Compound; Space group; System; experiment; Functional; Remark; Result
Na3Si17; Fd-3m; -; -; RPBE; -; formation energy 0.01 eV/atom
Bi2ZnB2O7; Pba2; -; -; vdW-DF3-opt2; -; "effective isotropic shear modulus μ 46.7 GPa; tensile modulus (isotropic) 122 GPa; polycrystalline Poisson's ratio ν 0.303; elastic constant C11 172 GPa; elastic constant C12 69.0 GPa; elastic constant C13 70.3 GPa"
weissbergite (TlSbS2); -; -; volume = 26.66 Å³/atom (diffraction); r2SCAN0; -; mean atomic volume 28.1 Å³ per atom
FeBr2; No. 164; -; a = 3.74, c = 6.171 Å (hexagonal); optB88-vdW; -; "lattice parameter a 3.712 Å; unit cell dimension c 6.190 Å"
CsDyCdSe3; No. 63; r2SCAN+rVV10 optimized structure; band gap = 2.57 eV (single crystal, (010) face); mTASK; 4f levels left out; calculated E_gap 3.96 eV
zinc-blende CdTe; F-43m; -; highest zone-centre phonon = 141 cm⁻¹ (Raman scattering); HSEsol; without LO-TO splitting; highest Γ-point phonon frequency 144 cm^-1
villiaumite (NaF); -; -; longitudinal speed of sound = 5.663 km/s (NaCl structure, polycrystal, derived from elastic constants and density, VRH average), transverse speed of sound = 3.33 km/s (isotropic speed), Debye temperature = 492 K (cubic, single crystal); BEEF-vdW; -; "longitudinal sound velocity 5.72 km s⁻¹; S-wave velocity VS 3.47 km s⁻¹; Debye temperature 482 K"
TiCl4; P21/c; -; -; MACE-MPA-0 (a learned potential that was trained on PBE), at its own relaxed structure and not DFT's; -; formation energy -1.60 eV/atom